Simulation summary

monoclinic Cu2O10P2U (C2/m, no. 12)
functional: HSE
cell volume per atom: 13 Å³/atom

Mg3N2 (P-3m1), -1.5% biaxial strain in the (11-20) plane
functional: BLYP
cell volume per atom: 12 Å³/atom

CTe2 (P42/mnm)
functional: r2SCAN+D3(BJ)
cell volume per atom: 36 Å³/atom

Zn3SnSe4 (I-42m)
functional: PET-OMat-S (machine-learned potential)
cell volume per atom: 27 Å³/atom

orthorhombic Hg2S4TeZn3 (Imm2, no. 44), +1.6% biaxial strain in the (001) plane
functional: PET-MAD-S 1.6 (machine-learned potential)
cell volume per atom: 24 Å³/atom

monoclinic H7SrTa (P2_1/m, no. 11)
functional: GGA-PBEsol
cell volume per atom: 9 Å³/atom

trigonal CSi (P3m1, no. 156)
functional: HSE
cell volume per atom: 10 Å³/atom
lab value: CSi (R3m): volume = 10.33 Å³/atom (diffraction)

cubic MgPt6Zn (Fm-3m, no. 225)
functional: GGA-PBEsol
cell volume per atom: 15 Å³/atom

tetragonal BeCu2GeSe4 (I-4, no. 82)
functional: DFT-LDA
cell volume per atom: 19 Å³/atom

monoclinic ClSbSe (Cm, no. 8)
functional: rVV10
cell volume per atom: 29 Å³/atom

β-BeO, +1% biaxial strain in the (100) plane
functional: SCAN
cell volume per atom: 7 Å³/atom
lab value: unstrained BeO (P42/mnm): volume = 6.97 Å³/atom (diffraction)

tetragonal As3In5P2 (I-4m2, no. 119), +0.8% biaxial strain in the (110) plane
functional: SOGGA11
cell volume per atom: 28 Å³/atom

orthorhombic Fe5Pb (Cmmm, no. 65)
functional: GGA-PBEsol
cell volume per atom: 13 Å³/atom

orthorhombic GaMgZn2 (Pmma, no. 51), -1% uniaxial strain along [001]
functional: MACE-MPA-0 (machine-learned potential)
cell volume per atom: 17 Å³/atom

triclinic C18H10S4 (P-1, no. 2), at 6 GPa
functional: r2SCAN+rVV10
cell volume per atom: 9 Å³/atom

rhombohedral BeCd3S2Se2 (R3m, no. 160)
functional: GGA-PBEsol
cell volume per atom: 24 Å³/atom